Computed values

We ran PBEsol on the (001) surface of FeB-type HfSi in Pnma (13.0 Å film) and found that its γ_surf is 2.6 J/m^2.

We ran PBEsol on a neutral vacancy on the Zn sublattice in cubic Mg3ZnO4 in Pm-3m (pure-element reservoirs, 32-atom supercell) and found that its formation energy is 3.9 eV.

We ran HSE06 on the (110) surface of Ge2N2O in Imm2 (8.8 Å film) and found that its calculated energy band gap is 3.0 eV.

When rhombohedral MgAl(10-10) surface in R-3m (slab thickness = 5.3 Å) is calculated with MEAM (force field), the γ_surf is 0.7 J/m^2.

We ran PBEsol on L21 Ru2FeSn(110) surface (slab thickness = 6.5 Å) and found that its work function is 4.7 eV.

When tetragonal Ba2TaSnO6 in P4/mmm is calculated with PBEsol, the second-order elastic constant C33 is 213.2 GPa, the second-order elastic constant C44 is 66.97 GPa and the ν_VRH is 0.254.

When Sc2GaAlN4 in P4/mmm is calculated with HSE06 (remark: doubtful: the step to a band edge, which was taken from another method's bands, may not hold here), the calculated energy band gap is 1.5 eV.

When the (001) surface plane of cerussite (PbCO3) (slab thickness = 8.6 Å) is calculated with HSE06@PBE, the ionization energy is 7.3 eV.

When CuPt-ordered In2SbAs is calculated with HSE06, the calculated energy band gap is 0.0 eV. As measured, InAs0.50Sb0.50 (alloy, zinc blende, F-43m) has a band gap of 0.11 eV (film, 5 K, magneto-infrared transmission).

We ran PBE on In substituting for Ge in rhombohedral GeSi3 in R-3 (site fraction 1/8) and found that its near-Fermi-level density of states (DOS, window half-width ≈ 0.4 eV) is 0.160 states/eV per atom.

When tetragonal BaSrZr2O6 in I-42m is calculated with rigid-ion Morse (force field), the Voigt–Reuss–Hill shear modulus is 97.78 GPa, the modulus of elasticity (Hill average) is 243.2 GPa, the second-order elastic constant C11 is 252.8 GPa, the second-order elastic constant C12 is 99.69 GPa, the second-order elastic constant C13 is 87.90 GPa and the second-order elastic constant C33 is 387.3 GPa.

When Bi substituting for Sb in trigonal Ga3PAsSb in P3m1 (site fraction 1/4) is calculated with PBEsol, the ΔE_sub is 0.6 eV.